DFT results

AgNCO in P21/m, Ge substituting for O, 1 in 8 | HSE06+D3(BJ) (remark: doubtful: the result may have an error that comes from the set-up or the analysis) | maximum local spin moment: 0.224 μ_B
Ba2LaRuO6 in P-1, No. 2, Lu-for-Ba substitution (Lu_Ba), dopant: Lu, 12.5% | HSE06 hybrid DFT (remark: not the ground state; doubtful: differences from other cells or methods may come from unequal k-meshes, smearings or other settings) | maximum local spin moment: 1.872 μ_B
Sr2FeMoO6 in I4/m, (100) surface, 5.5 Å film | PBEsol+SOC | maximum local spin moment: 3.393 μ_B | largest absolute orbital contribution to an atom's magnetic moment: 0.110 μ_B
Sn4Ge4AsO15 in Imm2, No. 44 | HSE06 hybrid DFT | maximum local spin moment: 0.469 μ_B
VNbO4(001) slab in I4_1/a, No. 88, film 12.6 angstroms in thickness | PBEsol+U (remark: doubtful) | maximum local spin moment: 1.866 μ_B
CrSbS3 (chromium antimony trisulfide) in Pnma, No. 62 | DFT-LDA | maximum local spin moment: 3.228 μ_B [lab value: ordered moment = 2.37 μB (for Cr, neutron powder diffraction)]
Co2Ni8Zn(100) slab in C2/m, No. 12, film 18.2 angstroms in thickness | HSE06 hybrid DFT | maximum local spin moment: 2.354 μ_B
HNiOF in R3m, Pd substituting for Ni, 1 in 7 | r2SCAN meta-GGA | maximum local spin moment: 1.702 μ_B
KVSe2(11-20) slab in P6_3/mmc, No. 194, film 3.5 angstroms in thickness | r2SCAN meta-GGA | maximum local spin moment: 1.845 μ_B
Tl2MnSiSe4 in I-42m, (100) surface, 11.9 Å film | r2SCAN meta-GGA (remark: not the ground state) | maximum local spin moment: 4.464 μ_B
Rb2Mn3S4 in C2/m, No. 12 | r2SCAN meta-GGA (remark: not the ground state) | maximum local spin moment: 4.379 μ_B
Ti2ZrMoTe8, sheet | HSE12s | maximum local spin moment: 2.326 μ_B
Li2CaHfF8 in I-4, neutral Hf interstitial, 24-atom cell | MS1 (remark: doubtful: differences from other cells or methods may come from unequal k-meshes, smearings or other settings) | maximum local spin moment: 0.605 μ_B
antifluorite Rb2O in Fm-3m, neutral H interstitial, 24-atom cell | MS1 | maximum local spin moment: 0.041 μ_B
M-yttrium tantalate in C2/c, No. 15, Sr-for-Ta substitution (Sr_Ta), on 1 of 4 sublattice sites | r2SCAN meta-GGA (remark: doubtful) | maximum local spin moment: 0.567 μ_B
cotunnite-type manganese(II) fluoride | HSE06 hybrid DFT (remark: not the ground state) | maximum local spin moment: 4.478 μ_B [lab value: MnF2 (rutile, P42/mnm): ordered moment = 5 μB (for Mn)]